First-principles data

According to r²SCAN, a freestanding sheet of ZrSeTe (in the MoSeTe lattice) (remark: doubtful) has an electron work function of 4.64 eV.
At the LDA level, Mg2Co3Ni3C2 [P-4m2] ((001) in-plane biaxial strain of -1.5%) shows a strain component in the direction normal to (001) of 0.884 %.
At the PET-OMat-S (machine-learned potential) level, Mn2RhGa [P4/mmm] (remark: without LO-TO splitting) shows an ω_max(Γ) of 248 cm-1.
At the GGA-PBEsol level, Zn3MnO4 [Pm-3m] shows a mass density of 6.546 g/cm³, an average nearest-neighbor distance of 2.154 Å, an a of 4.307 Å and a mean distance between the zinc site and the 6 closest atoms of 2.154 Å.
According to GGA-PBE, In5As2Sb3 [R3m] (under 0.5 GPa pressure) has an a of 4.555 Å, a c lattice constant of 55.64 Å, a mass density of 5.426 g/cm³, an average nearest-neighbor distance of 2.755 Å, a minimum first-shell distance around Sb of 2.820 Å and a longest Sb–X distance (X = first-shell neighbor) of 2.873 Å.
According to GGA-PBE, NbMo7N8 [P3m1] has a mean atomic volume of 10.2 Å³/atom.
At the LDA level, Cd2AsI [P-6m2] (under 2 GPa pressure) shows an electronic density of states near the Fermi level (within about 0.2 eV) of 0.253 states/eV per atom and an average v_F of 5.182 10⁵ m/s.
According to PET-OMat-S (machine-learned potential), BaPbZr2O6 [P4/mmm] (+3% axial strain in the [110] direction) has a mean atomic volume of 15.1 Å³/atom.
At the GGA-PBE level, TaWN2 [P-6m2] shows an electronic density of states near the Fermi level (within about 0.2 eV) of 0.413 states/eV per atom and an average v_F of 5.478 10⁵ m/s.
According to Stillinger-Weber (force field), Cd4S2SeTe [Cm] (+3% axial strain in the [010] direction) has a mean atomic volume of 28.1 Å³/atom.
At the GGA-PBEsol level, InGa2Sb3 [Imm2] (-1% biaxial strain in the (001) plane) shows an E_strain of 1.535 meV/atom and an average in-plane normal stress (+ tensile, − compressive) of -0.770 GPa.
According to GGA-PBEsol, Mo2Ir [Fm-3m] (under 3 GPa pressure) has an electronic density of states near the Fermi level (within about 0.2 eV) of 0.956 states/eV per atom and an average v_F of 3.872 10⁵ m/s.
At the GGA-PBE level, KSbSe2 [P2/c] ((100) in-plane biaxial strain of -4.5%) shows an a of 6.751 Å, a b-axis length of 6.332 Å, a c lattice constant of 12.93 Å, a mass density of 4.048 g/cm³, an average nearest-neighbor distance of 2.749 Å and a minimum first-shell distance around Sb of 2.595 Å.
According to PET-OMAD-S+D3(BJ) (machine-learned potential), Mg2SnSiN4 [I-4] has a compression modulus of 154 GPa.
According to HSEsol, PbMgFeH6 [F-43m] (at 4 GPa) has a calculated smallest direct gap of 2.343 eV.
Measurements on SiC (zinc-blende (B3, 3C), F-43m) find a bulk modulus of 221 GPa (powder, 300 K, in situ synchrotron XRD). At the PBE+D3 level, 2H-SiC [P63mc] (started as wurtzite) shows a compression modulus of 219 GPa.